DFT results

Within EV93, In2ScAlO6 (R-3) is found to have a hole effective mass m_h* harmonically averaged over directions of 2.279 m0.
Within DFT (r2SCAN), MgZn7S2O6 (P3m1) is found to have an average volume per atom of 13.5 A^3/atom.
Sc2InYN4 (No. 166) was studied in DFT (PBEsol) (remark: without LO-TO splitting), where its ω_max(Γ) equals 609 cm^-1.
Experimentally, Bi2S3 (Pnma) has a volume of 24.91 Å³/atom (diffraction). Bi2S3 (No. 166) was studied in rVV10, where its average volume per atom equals 26.7 A^3/atom.
Sr2HgAs2 (No. 36) was studied in DFT (r2SCAN), where its average volume per atom equals 28.9 A^3/atom.
ordered RbHgTe0.5Se0.5 (No. 12) was studied in DFT (PBEsol), where its conduction-band effective mass equals 0.34 m0.
ordered Hf0.5Ti0.5Si2 (No. 12) was studied in HISS, where its average volume per atom equals 14.8 A^3/atom.
Experimentally, Ge0.875Sn0.125 (alloy, diamond cubic, biaxially strained, Fd-3m) has a highest zone-centre phonon of 295 cm⁻¹ (film, 125 K, Raman spectroscopy). Within PET-OMAD-S (machine-learned potential), SnGe7 (I-42m) (remark: without LO-TO splitting) is found to have an ω_max(Γ) of 274 cm^-1.
Within rSCAN, Cs2Te (No. 225) is found to have an average volume per atom of 60.2 A^3/atom.
TiNbAu (P4/nmm) was studied in r²SCAN+SOC, where its average volume per atom equals 17.2 A^3/atom.
Within hybrid DFT (HSE06), Cu2SiSe3 (No. 44) is found to have an average volume per atom of 21.0 A^3/atom.
TiGeO4 (No. 119) (+2.4% biaxial strain in the (001) plane, other dimensions held) was studied in DFT (r2SCAN), where its hole effective mass m_h* harmonically averaged over directions equals 1.940 m0.
ordered CdSe0.6Te0.4 (No. 44) (+0.8% biaxial strain in the (010) plane) was studied in PET-OMAD-S+D3(BJ) (machine-learned potential) (remark: without LO-TO splitting), where its ω_max(Γ) equals 196 cm^-1.
AlZr6Sn (No. 187) was studied in PET-OMAD-S (machine-learned potential), where its elastic stiffness constant C44 equals 46.38 GPa, its Voigt-Reuss-Hill Poisson ratio ν_VRH equals 0.327, its longitudinal sound velocity v_l (polycrystalline) equals 4.734 km s⁻¹, its speed of sound (shear waves, polycrystal) equals 2.402 km s⁻¹ and its elastic Debye temperature θ_D equals 290.6 K.
Within mBEEF, ordered Mg0.5Zn0.5BeSe2 (No. 111) is found to have a formation energy of -0.93 eV atom⁻¹.
Within DFT (PBEsol), Nb4TaTi3Si4 (No. 12) is found to have a bulk modulus K of 182 GPa.
Within DFT (PBEsol), Al4NSb3 (No. 121) (+1.5% uniaxial strain along [110]) is found to have a softest optical mode frequency at q = 0 (negative if unstable) of 75.85 cm^-1.
Within PET-MAD-S 1.6 (machine-learned potential), Al2BPAs2 (No. 156) (remark: without LO-TO splitting) is found to have an ω_max(Γ) of 654 cm^-1.
Within SevenNet-l3i5+D3(BJ) (machine-learned potential), La3BiO3 (No. 12) is found to have a formation energy of -2.87 eV atom⁻¹.
Within hybrid DFT (HSE06), ordered Ga0.6Al0.4As0.2Sb0.8 (No. 44) is found to have a calculated bandgap of 1.00 eV.
Within DFT (PBEsol), CaSiN2 (No. 122) is found to have a softest optical mode frequency at q = 0 (negative if unstable) of 157.4 cm^-1, a mean electronic dielectric constant ε_∞ of 5.074, a long-wavelength refractive index n_∞ averaged over polarisation directions of 2.253 and an extraordinary minus ordinary refractive index of -0.034.
Within N12, InGaAlN3 (P3m1) (remark: doubtful) is found to have a hole effective mass m_h* harmonically averaged over directions of 0.471 m0.
Measurements on HfSe2 (P-3m1) at ambient pressure find a band gap of 1.1 eV. 1T-HfSe2 (P-3m1) (at 3 GPa) was studied in SCAN+rVV10, where its calculated bandgap equals 0.38 eV.
Mg3ZnO4 (Cmmm) (at 8 GPa) was studied in PET-MAD-S 1.6 (machine-learned potential), where its directionally averaged lattice thermal conductivity κ_L at 300 K equals 25.98 W/m-K and its mean κ_lat of the monoisotopic crystal at T = 300 K equals 27.64 W/m-K.
Within hybrid DFT (HSE06), CrPt2Pd (No. 123) is found to have an average volume per atom of 14.9 A^3/atom.
Within DFT (r2SCAN), KO (No. 194) is found to have a total (electronic + ionic) dielectric constant of 8.4.
Within DFT (r2SCAN), BeAg2GeS4 (I-4) (+3.38% shear strain between [110] and [001]) is found to have a total (electronic + ionic) dielectric constant of 9.1.
Measurements on Sb2Se2Te (R3m) find a volume of 28.79 Å³/atom (diffraction). Within vdW-DF3-opt1, Sb2Se2Te (No. 8) is found to have an average volume per atom of 28.3 A^3/atom.
Within DFT (r2SCAN), ordered YHf0.5Ti1.5Ir2 (No. 21) is found to have an average distance from Hf to its 4 nearest neighbors of 2.614 Å.
Within PET-MAD-S 1.6 (machine-learned potential), PtCuAl6 (No. 123) is found to have a softest optical mode frequency at q = 0 (negative if unstable) of 84.68 cm^-1.
In2GaTe3 (No. 164) (-2% biaxial strain in the (0001) plane) was studied in DFT (r2SCAN), where its average volume per atom equals 28.0 A^3/atom.
PtPdSi (F-43m) was studied in DFT (LDA), where its bulk modulus K equals 219 GPa.